Simulation summary

[PBEsol] cubic intermetallic BaSrMg4 in F-43m: atomic volume = 31.5 Å³ per atom
[r2SCAN] Cs2SnH6 in Fm-3m: atomic volume = 19.9 Å³ per atom
[r2SCAN] monoclinic titanium manganese germanide Ti7MnGe4 in C2/m: atomic volume = 15.5 Å³ per atom
[r2SCAN] Zr2TaNb5S12 in P1: atomic volume = 21.5 Å³ per atom
[MS-PBEl] tetragonal nickel boride Ni2B in I4/mcm, at a pressure of 4.5 GPa: atomic volume = 8.4 Å³ per atom; vs observed: Ni2B (I4/mcm) at ambient pressure: volume 8.82 Å³/atom (diffraction)
[MACE-MPA-0 (machine-learned potential)] triclinic Cd4Hg2S4TeSe in P1, +1.5% (001) biaxial strain: atomic volume = 29.2 Å³ per atom
[PBEsol] Sr3Ca3CoCu2Al3 in Cm, at 2 GPa: atomic volume = 27.5 Å³ per atom
[LDA] Ga2AlBP4 in P-42m: atomic volume = 17.4 Å³ per atom
[PBEsol] monoclinic intermetallic Pd6AgAu3In2 in Cm: atomic volume = 16.0 Å³ per atom
[PBEsol] HgTl2SnBr4 in C2/m: atomic volume = 31.7 Å³ per atom
[HSE06] BaNiCu2 in R3m: atomic volume = 21.1 Å³ per atom
[r²SCAN+D4] Ag2CuGaF6 in C2/m: atomic volume = 13.3 Å³ per atom